Simulation summary

Calculations on K2Se3 (space group Cmc2_1, orthorhombic) with DFT-LDA yield a cell volume per atom of 27.1 A^3/atom. In the lab, it shows a volume of 30.89 Å³/atom (diffraction).
With DFT (PBE), we obtain for Cs2Au2I5Br (space group Fmm2) a cell volume per atom of 43.7 A^3/atom.
With WC, we obtain for CdZnO2 (space group P-4m2) a cell volume per atom of 14.0 A^3/atom.
With MS2, we obtain for zinc-blende AlP a cell volume per atom of 20.5 A^3/atom.
With MACE-MPA-0 (machine-learned potential), we obtain for CsKSnCl6 (space group F-43m) a cell volume per atom of 32.2 A^3/atom.
With DFT (PBE), we obtain for YSc3AlN5 (space group Imm2, orthorhombic) a cell volume per atom of 11.6 A^3/atom.
With EAM (force field), we obtain for FeCo5 (space group Cm, monoclinic) a cell volume per atom of 11.2 A^3/atom.
Calculations on Ga3Al2P4As (space group R3m, rhombohedral) with SevenNet-l3i5 (machine-learned potential) yield a cell volume per atom of 21.3 A^3/atom.
With SevenNet-0+D3(BJ) (machine-learned potential), we obtain for Al2O3 (space group R-3, rhombohedral) a cell volume per atom of 9.0 A^3/atom. Measurements on Al2O3 (R-3c) find a volume of 8.47 Å³/atom (diffraction).
With PET-OMAD-S (machine-learned potential), we obtain for Ti2Mo2CN (space group I-4m2, tetragonal) a cell volume per atom of 12.3 A^3/atom.
With SevenNet-l3i5+D3(BJ) (machine-learned potential), we obtain for Bi2S3 (space group C2/m, monoclinic) a cell volume per atom of 25.1 A^3/atom. Experimentally, Bi2S3 (Pnma) has a volume of 24.91 Å³/atom (diffraction).
Calculations on CdZnSSe (space group P3m1, trigonal) with DFT (PBE) yield a cell volume per atom of 24.6 A^3/atom.
Calculations on wolframite InTaO4 (space group P2/c) with DFT (PBEsol) yield a cell volume per atom of 12.1 A^3/atom. As measured, it has a volume of 11.98 Å³/atom (diffraction).
Calculations on InGaSTe (space group Pmn2_1, orthorhombic) with PET-OMAD-S (machine-learned potential) yield a cell volume per atom of 25.3 A^3/atom.
Calculations on B1 ScS with DFT (PBEsol) yield a cell volume per atom of 17.0 A^3/atom. As measured, ScS (Fm-3m) has a volume of 17.23 Å³/atom (diffraction).
With DFT (PBEsol), we obtain for Pt4Al3Ge (space group R3) a cell volume per atom of 14.7 A^3/atom.
With MACE-MPA-0 (machine-learned potential), we obtain for LiPS3 (space group C2/m, monoclinic) a cell volume per atom of 22.1 A^3/atom. When it is measured, the volume is 20.67 Å³/atom (diffraction).
Calculations on Mg2SiGeN4 (space group Pc, monoclinic) with DFT-LDA yield a cell volume per atom of 11.0 A^3/atom.
With r2SCAN meta-GGA, we obtain for Sn3GeSi8 (space group C2) a cell volume per atom of 23.6 A^3/atom.
Calculations on ZrO2 (space group Pnma, orthorhombic) with DFT (PBEsol) yield a cell volume per atom of 20.8 A^3/atom. As measured, ZrO2 (P21/c) has a volume of 11.73 Å³/atom (298 K, diffraction).
With PBE+D3(BJ), we obtain for 2H-SnS2 (space group P-3m1) a cell volume per atom of 22.4 A^3/atom.
Calculations on NiFe2Co (space group P-6m2, hexagonal) with DFT (PBE) yield a cell volume per atom of 11.3 A^3/atom.
With EAM (force field), we obtain for TiW7 (space group Cmmm) a cell volume per atom of 16.1 A^3/atom.
Calculations on CdZnTe2 (space group P3m1, trigonal) with DFT (PBE) yield a cell volume per atom of 32.5 A^3/atom.